Simulation summary

Compound & Symmetry & System & Functional & Remark & Result & measured \\
\hline
tetragonal SrCaHf2N4 & P4mm & -0.8% (001) biaxial strain & WC & - & calculated band gap E_g 1.6 eV & - \\
PbTa2O6 & C2/m & - & r2SCAN & - & static dielectric constant 27 & PbTa2O6 (orthorhombic): static permittivity 300 (ceramic, 298 K, small-signal, approximate) \\
orthorhombic TiAgB & Cmcm & - & HSE06 & - & calculated band gap E_g 0.0 eV & - \\
cubic Heusler Mn3Ga & - & - & r2SCAN & doubtful; without LO-TO splitting & top zone-centre optical mode 218 cm^-1 & - \\
PbO & P213 & - & PET-OMat-S (machine-learned potential) & - & atomic volume 21 A^3/atom & PbO (P4/nmm): volume 19.63 Å³/atom (78 K, diffraction) \\
tetragonal CaZn3Ga & I4mm & lattice fixed to that of SrZn3Ga & r2SCAN & - & mean distance to the closest neighbouring atom 2.705 angstrom; mean Ca-site bond distance (CN = 16) 3.377 angstrom & - \\
monoclinic NaAl2S3I & Cm & (001)-plane biaxial strain: -2.25%, cell clamped out of plane & PBEsol & without LO-TO splitting & top zone-centre optical mode 493 cm^-1 & - \\
trigonal SrSn2Te3 & P-3m1 & - & PBEsol & doubtful & mean high-frequency relative permittivity 17.60; mean long-wavelength refractive index 4.195 & - \\
rutile-type ruthenium dioxide & - & -1.5% (110) biaxial strain & SevenNet-l3i5 (machine-learned potential) & - & atomic volume 11 A^3/atom & unstrained RuO2 (P42/mnm): volume 10.46 Å³/atom (diffraction) \\
tetragonal NaLiCuPS4 & I-4 & - & MS2 & doubtful: it includes the strain energy of another functional's geometry & heat of formation -0.8 eV/atom & - \\
orthorhombic LaNiB2 & Amm2 & - & r2SCAN & - & compression modulus 118 GPa & - \\
trigonal KMgPCl6 & P312 & - & r2SCAN & - & softest optical mode frequency at q = 0 (negative if unstable) 38.73 cm^-1; mean high-frequency relative permittivity 3.102; mean long-wavelength refractive index 1.761; birefringence (n_e − n_o) -0.166 & - \\
rhombohedral Ca2AuN & R3m & - & PBEsol & - & elastic tensor component C33 114.9 GPa; elastic tensor component C44 31.10 GPa; Poisson's ratio (Voigt–Reuss–Hill average) 0.283; speed of sound (longitudinal, polycrystalline) 4.092 km/s; polycrystalline transverse sound velocity 2.250 km/s; Debye temperature from elastic constants 277.5 K & - \\
tetragonal PtCu & P4/nmm & lattice fixed to that of PtAu & HISS+SOC & - & calculated band gap E_g 0.0 eV & - \\
BiSeBr & P21/m & - & r2SCAN+D3(BJ) & - & heat of formation -0.7 eV/atom & - \\
tetragonal Fe2Co3Pt & P4mm & - & r2SCAN & - & heat of formation -0.1 eV/atom & - \\
rhombohedral BaAuGe2 & R-3m & - & HSE06 & doubtful: it includes the strain energy of another functional's geometry & heat of formation -0.4 eV/atom & - \\
rhombohedral Na4RaP2 & R-3m & - & PET-MAD-S 1.6+D3(BJ) (machine-learned potential) & without LO-TO splitting & top zone-centre optical mode 257 cm^-1 & - \\
rhombohedral ReAgF6 & R-3 & - & PBEsol & - & net magnetic moment μ 0.2 Bohr magnetons per atom & - \\
La2NdYPd4 & Cm & - & PBEsol & - & heat of formation -0.8 eV/atom & - \\
Na4In2PSb & Amm2 & - & PBEsol & - & heat of formation -0.1 eV/atom & - \\
monoclinic KNO2 (potassium nitrite) & C2 & - & HSE06 & - & atomic volume 19 A^3/atom & KNO2 (Cm): volume 18.41 Å³/atom (diffraction) \\
β-zirconium monosilicide & Cmcm & (010)-plane biaxial strain: +3%, cell clamped out of plane & OFR2 & - & calculated band gap E_g 0.0 eV & unstrained ZrSi (phase not stated): band gap 0 eV (metallic, no gap) \\
NbS2 & R-3m & at 0.5 GPa & rVV10 & without LO-TO splitting & top zone-centre optical mode 378 cm^-1 & NbS2 (3-layer polytype, R3m) at ambient pressure: highest zone-centre phonon 450 cm⁻¹ (Raman spectroscopy) \\